Simulation summary

crystal	space group	system	theory	remark	result	lab value
elpasolite cesium sodium iron chloride(110)	-	t_film = 10.9 Å	GGA-PBEsol	-	IP 5.9 eV	-
Hf5S6Se2Te2	Cm	-	r2SCAN+D3(BJ)	-	a 22.74 Å; b-axis length 3.724 Å; lattice parameter c 9.191 Å	-
InNiGe	F-43m	(110) surface, 10.4 Å film	rVV10	-	density of states within about 0.2 eV of the Fermi energy 0.494 states/eV per atom	-
bismuth thiobromide	P2_1/m, No. 11	freestanding sheet, thickness of 3 layers	rVV10	-	theoretical E_g^dir 1.600 eV	BiSBr (Pnma): smallest direct gap 2.03 eV (film, photothermal deflection spectroscopy)
open-framework elemental silicon (Si24)	-	-	AK13	-	theoretical max. energy gap near E_F 1.340 eV; theoretical HOMO-LUMO gap 1.340 eV	band gap 1.3 eV (Si24, orthorhombic, direct, approximate value)
neptunium trihydride	P-3m1, No. 164	-	r²SCAN	-	density of states within about 0.4 eV of the Fermi energy 0.362 states/eV per atom; largest single-site spin moment (m_max) 3.533 Bohr magnetons	-
MnCuSrGe2(100)	I-4m2, No. 119	t_film = 8.4 Å	GGA-PBEsol	-	average nearest-neighbor distance ⟨d_NN⟩ 2.558 Å; film thickness t from the outermost nuclear positions 6.572 Å; min. internuclear distance 2.368 Å	-
MoWNb2(110)	F-43m, No. 216	t_film = 4.5 Å	MGGAC	doubtful	vacuum work function 4.5 eV	-